Calculated properties

Formula & Space group & System & Functional & Remark & Result & experimental value \\
\hline
Co$_{2}$Y$_{3}$(0001) & P$\bar{3}$m1 & 11.6 Å film & r2SCAN & - & surface energy γ 0.77 J m-2 & - \\
SrPdF5 & C2/c & Au substituting for Pd, 25% Au & PBE0 & doubtful: a missing or small moment may come from starting with too little spin, or none & net spin magnetic moment per cell 1 μ_B; maximum atom-resolved spin moment 0.641 μ_B & - \\
MoCo3Al2 & P4/mmm & (110) surface, 9.7 Å film & EAM (force field) & - & surface energy γ 1.66 J m-2 & - \\
Rh2O3(II)-type Fe2O3 & Pbcn & - & PBEsol & - & electronic density of states near the Fermi level (within about 0.4 eV) 0.777 states/eV per atom; spin polarisation in the vicinity of the Fermi level -82.88 %; maximum atom-resolved spin moment 0.887 μ_B & Fe2O3 (α, corundum, R-3c): ordered moment 5 μB (for Fe) \\
PtScMg & P31m & - & r2SCAN & - & unit-cell parameter a 7.077 Å; c-axis lattice parameter 3.917 Å & - \\
Mn$_{2}$SSe$_{2}$ & R$\bar{3}$m & - & r²SCAN+rVV10 & - & net magnetization 1.60 Bohr magnetons per atom & - \\
PdCrAs(010) & Pnma & 5.7 Å film & r²SCAN+rVV10 & - & work function φ 4.68 eV & - \\
MoTi$_{5}$(110) & P$\bar{1}$ & 10.5 Å film & PBEsol & - & work function φ 3.88 eV & - \\
Ni$_{3}$Mg & P$\bar{4}$m2 & - & EAM (force field) & - & G$_{H}$ 42.69 GPa; aggregate Young's modulus Y (VRH) 115.6 GPa; stiffness matrix element C11 192.6 GPa; stiffness matrix element C12 92.43 GPa; stiffness matrix element C13 108.8 GPa; stiffness matrix element C33 179.3 GPa & - \\
ordered ZrNbFe$_{2}$As$_{1.5}$P$_{0.5}$ & Pm & - & r2SCAN & - & crystallographic density D$_{x}$ 8.313 g/cc; mean nearest-neighbor separation 2.431 Å; unit-cell parameter a 6.350 Å; lattice parameter b 3.767 Å; c-axis lattice parameter 7.077 Å; ∠(a, c) of the conventional cell 90.17 ° & - \\
SnInAu$_{2}$Ba & I$\bar{4}$m2 & - & PET-OMat-S (machine-learned potential) & without LO-TO splitting & highest-frequency Γ mode without LO–TO splitting 131 cm-1 & - \\
VMoTa$_{4}$C$_{6}$(100) & C2/m & 9.3 Å film & PBEsol & - & calculated band gap 0.00 eV & - \\
ZrNb3N4 & P-6m2 & - & PBEsol & - & formation energy from the elements -1.45 eV atom⁻¹ & - \\
Au$_{8}$Cr(110) & I4/mmm & 12.2 Å film & HSE06 & - & calculated band gap 0.00 eV & - \\
TaSe2 & - & Nb substituting for Ta in a sheet, 1 in 12 & OFR2 & doubtful: it includes the strain energy of another functional's geometry & energy of substitution -0.31 eV & - \\
Zn2WO4 & C2/c & - & PBEsol & - & lowest ω$_{opt}$(Γ) (< 0 if imaginary) 68.06 cm-1 & - \\
ordered La$_{3}$SnTe$_{1.5}$S$_{0.5}$ & P$\bar{1}$ & neutral interstitial hydrogen (H$_{i}$), 36-atom cell & LDA & - & electronic density of states near the Fermi level (within about 0.4 eV) 0.378 states/eV per atom & - \\
MnVCo4Sn6 & Immm & - & rMS-RPBEl & - & net magnetization 0.64 Bohr magnetons per atom & - \\
RuLa$_{2}$NaO$_{6}$ & P2$_{1}$/c & substitutional magnesium impurity at the sodium site (MgNa), 1 in 4 & optB88-vdW & not the ground state; doubtful: it includes the strain energy of another functional's geometry & energy of substitution -2.28 eV & - \\
YCu2Ga2 & Fmmm & - & r2SCAN & - & cell volume per atom 16.9 Å3/atom & - \\
RbCdSbBr5Cl & P1 & - & PET-OMat-S (machine-learned potential) & - & G$_{H}$ 4.46 GPa; aggregate Young's modulus Y (VRH) 11.80 GPa; max. Γ phonon freq. (computed cell) 200.2 cm-1; ΔH$_{mix}$ relative to RbCdSbCl$_{6}$ (P312) and RbCdSbBr$_{6}$ (P312) -0.066 meV/atom; Voigt-Reuss-Hill Poisson ratio ν$_{VRH}$ 0.324; isotropic aggregate V$_{P}$ 2.189 km s⁻¹ & - \\
Ti$_{5}$ZrC$_{6}$ & P$\bar{3}$m1 & neutral titanium-site vacancy (VTi) (site 2 of 3), 48-atom cell & r2SCAN & doubtful: the cell's symmetry or starting geometry may have kept it from a lower structure & average outward displacement of the defect's nearest neighbors 0.065 Å; maximum host-atom displacement Δr$_{max}$ 0.067 Å & - \\
GaIr$_{2}$Ti(100) & I4/mmm & 8.1 Å film & PBEsol & doubtful & electronic density of states near the Fermi level (within about 0.2 eV) 0.664 states/eV per atom & - \\
Cu$_{5}$AgNi$_{2}$(110) & Pmm2 & 10.4 Å film & r²SCAN+rVV10 & - & work function φ 4.91 eV & - \\
InMoO$_{4}$(010) & Cmmm & 13.6 Å film & PBEsol+DMFT & - & calculated band gap 0.00 eV & - \\
LiH4PCO3 & P21/c & - & HSE06+D3 & - & cell volume per atom 9.6 Å3/atom & volume 9.95 Å³/atom (85 K, diffraction) \\
Nb$_{4}$Ti & C2/m & - & PBEsol & - & lowest ω$_{opt}$(Γ) (< 0 if imaginary) 92.28 cm-1 & - \\
Mg2Fe3P & R-3m & neutral P vacancy, 24-atom cell, from the pure elements & mBEEF & not the ground state; doubtful: it includes the strain energy of another functional's geometry & formation energy 3.42 eV & - \\
In$_{6}$Cu$_{7}$ & R$\bar{3}$m & - & r2SCAN & - & unit-cell parameter a 5.221 Å; c-axis lattice parameter 27.26 Å & - \\
GaSr$_{4}$Si$_{3}$ & Pmm2 & substitutional arsenic impurity at the silicon site (AsSi) (site 1 of 3), 1 in 12 & PBEsol & - & electronic density of states near the Fermi level (within about 0.4 eV) 0.469 states/eV per atom & - \\
RuYP & P$\bar{6}$2m & substitutional cobalt impurity at the ruthenium site (CoRu), 1 in 9 & r²SCAN+rVV10 & - & electronic density of states near the Fermi level (within about 0.4 eV) 0.346 states/eV per atom & - \\
LiTlSe2 & I-42d & - & HSE06 & - & calculated largest gap near E$_{F}$ 1.652 eV; calculated energy separation between the highest filled and lowest empty states 1.652 eV & - \\